First-principles data

[MACE-MPA-0 (machine-learned potential)] HfO6RuSr2 [P4/mmm]: bulk modulus = 163 GPa
[BLYP] Pd2Si [Fm-3m]: bulk modulus = 116 GPa
[MACE-MPA-0 (machine-learned potential)] CuZn3O4 [Amm2]: bulk modulus = 119 GPa
[PET-OMAD-S (machine-learned potential)] Al2AuInP4 [Pmm2]: bulk modulus = 81 GPa
[PET-OMat-S (machine-learned potential)] Ag6Cl8Zn [Fm-3m]: bulk modulus = 35 GPa
[rev-vdW-DF2] Ge2O3 [Cmcm]: bulk modulus = 62 GPa
[DFT (PBEsol)] B2 AlRh: bulk modulus = 213 GPa
[PET-MAD-S 1.6 (machine-learned potential)] Cd3HgTe6Zn2 [P3m1]: bulk modulus = 40 GPa
[PET-MAD-S 1.6 (machine-learned potential)] Mo2N6NbZr3 [Cm]: bulk modulus = 253 GPa
[optB88-vdW] B2NP [R3m]: bulk modulus = 211 GPa
[DFT-LDA] fcc Pt: bulk modulus = 302 GPa [expt.: bulk modulus 277 GPa (fcc)]
[PET-OMat-S (machine-learned potential)] AgNaClBr [P3m1]: bulk modulus = 20 GPa
[PW91] rock-salt NV [Fm-3m]: bulk modulus = 319 GPa [expt.: NV (Fm-3m): bulk modulus 268 GPa (single crystal, film, Voigt-Reuss-Hill average of measured single-crystal elastic constants)]
[DFT (PBEsol)] Sc3GaN4 [Pmmm]: bulk modulus = 213 GPa
[PET-OMAD-S (machine-learned potential)] Lu3C2I [P-3m1]: bulk modulus = 86 GPa
[MACE-MPA-0 (machine-learned potential)] ordered Ge0.5Sn0.5Ta2C2 [P3m1]: bulk modulus = 127 GPa